Simulation summary

## B2 CoAl (Pm-3m)
rVV10 results
isotropic modulus of rigidity: 118 GPa
isotropic Young's modulus: 291 GPa
effective isotropic Poisson ratio: 0.232
elastic stiffness coefficient c<sub>11</sub>: 301 GPa
elastic stiffness coefficient c<sub>12</sub>: 121 GPa
elastic stiffness coefficient c<sub>13</sub>: 121 GPa
expt.: Young's modulus = 294 GPa (B2)

## orthorhombic LaTe<sub>3</sub> (Cmcm)
MS2 results
a: 4.370 Å
b-axis length: 26.886 Å
cell length c: 4.372 Å
expt.: a = 4.392, b = 26.245, c = 4.417 Å (powder XRD, on the paper's own axes)

## triclinic WOF<sub>4</sub> (P-1)
r2SCAN results
volume per atom: 14.8 A^3/atom
expt.: WOF4 (C2/m): volume = 14.86 Å³/atom (diffraction)

## chalcopyrite ZnGeP<sub>2</sub>
PBE results
formation enthalpy: -0.23 eV/atom
expt.: formation enthalpy = -96.7 kJ/mol